Li2O (space group Pnma), +2.4% biaxial strain in the (001) plane
functional: r2SCAN
remark: without LO-TO splitting
maximum zone-center phonon frequency (no LO-TO splitting): 672 cm^-1
expt.: unstrained Li2O (antifluorite, Fm-3m): highest zone-centre phonon = 520 cm⁻¹ (powder, Raman spectroscopy)

Ba2VO4 (space group #139)
functional: r2SCAN+SOC
largest on-site spin moment: 0.972 μB
maximum absolute site-resolved orbital moment m_orb: 0.023 μB

Cu4TiTe3S (space group #8)
functional: PBEsol
remark: doubtful
average ε_∞: 13.10
isotropically averaged refractive index n(λ → ∞): 3.620

TiNbSi4 (space group #2)
functional: HSE06
heat of formation: -0.52 eV atom⁻¹

ZrCu2Ga (space group #225), -0.75% uniaxial strain along [111]
functional: HSE06
density of states within about 0.2 eV of the Fermi energy: 0.238 states/eV per atom
average Fermi velocity: 9.252 10⁵ m/s
energy difference ΔE with respect to the unstrained lattice: 0.443 meV per atom
longitudinal stress in uniaxial tension (+) or compression (−): -1.310 GPa

In3AlP4 (space group R3m)
functional: GFN1-xTB (tight binding)
volume: 25.1 Å³ per atom

BaCaLaNbO6 (space group I-4)
functional: MACE-MPA-0+D3(BJ) (machine-learned potential)
heat of formation: -3.16 eV atom⁻¹

GaAl2N3 (space group #164)
functional: r2SCAN
unit-cell edge length a: 2.898 Å
unit-cell parameter c: 7.107 Å
D_calc: 5.322 g/cc
avg. NN distance r_NN: 2.039 Å
shortest bond length from Ga to its first coordination sphere: 2.088 Å
maximum first-shell bond length around gallium: 2.088 Å

ordered K0.5Na0.5F (space group #166)
functional: r2SCAN
volume: 22.9 Å³ per atom

Ti4NiAl (space group I422)
functional: PBEsol
density of states within about 0.2 eV of the Fermi energy: 1.423 states/eV per atom
shear modulus (VRH average): 17.88 GPa
VRH Young's modulus: 51.29 GPa
elastic modulus C11: 153.0 GPa
elastic modulus C12: 119.7 GPa
elastic modulus C13: 115.1 GPa

full-Heusler TaFe2Al (space group Fm-3m)
functional: HSE12s
computed minimum direct band gap: 1.886 eV

Al3BP3As (space group #25), +0.75% biaxial strain in the (001) plane
functional: DD-RSH-CAM
computed E_gap: 1.59 eV

La2GeTiO6 (space group #148)
functional: MACE-MPA-0 (machine-learned potential)
min. optical phonon freq. at Γ (imag. as negative): -217.3 cm^-1

BaBi2Se4 (space group R-3m)
functional: HSE12
computed E_gap: 1.35 eV

Mg4Se3Te (space group Cm), -1% uniaxial strain along [010]
functional: PBEsol
min. optical phonon freq. at Γ (imag. as negative): 43.16 cm^-1
average ε_∞: 5.006
isotropically averaged refractive index n(λ → ∞): 2.237

MgYCu2 (space group #194)
functional: PET-OMat-S (machine-learned potential)
remark: without LO-TO splitting
maximum zone-center phonon frequency (no LO-TO splitting): 265 cm^-1

ordered Mg0.8Zn0.2S0.4Te0.6 (space group #160)
functional: PET-MAD-S 1.6 (machine-learned potential)
min. optical phonon freq. at Γ (imag. as negative): 31.32 cm^-1

TiNbWAl (space group #99)
functional: LDA
heat of formation: -0.23 eV atom⁻¹

Hf3ZrSe6Te2 (space group P2/m)
functional: LDA
density of states within about 0.4 eV of the Fermi energy: 0.196 states/eV per atom

CaO2 (calcium peroxide) (space group #15), +3% uniaxial strain along [010]
functional: SOGGA11
computed E_gap: 3.38 eV

NbMnRuIr (space group #216), +1% biaxial strain in the (111) plane, other dimensions held
functional: HSE06
density of states within about 0.2 eV of the Fermi energy: 0.117 states/eV per atom
spin polarisation of the electronic states near the Fermi level: -5.84 %
largest on-site spin moment: 4.306 μB
energy difference ΔE with respect to the unstrained lattice: 5.186 meV per atom
mean biaxial stress (tension positive): 5.420 GPa

CoBi2O6 (space group #162), +1.6% uniaxial strain along [0001]
functional: r2SCAN
remark: doubtful: two programs disagree under PBEsol
unit-cell edge length a: 5.435 Å
unit-cell parameter c: 4.457 Å
avg. NN distance r_NN: 2.126 Å
shortest bond length from O to its first coordination sphere: 2.125 Å
maximum first-shell bond length around oxygen: 2.130 Å
average strain perpendicular to the loading direction: -0.345 %

LaAuGa6 (space group #123), at 5 GPa
functional: r2SCAN
remark: without LO-TO splitting
maximum zone-center phonon frequency (no LO-TO splitting): 273 cm^-1

MgZr3Pt2PdAl2 (space group #38)
functional: r2SCAN
D_calc: 8.656 g/cc
avg. NN distance r_NN: 2.683 Å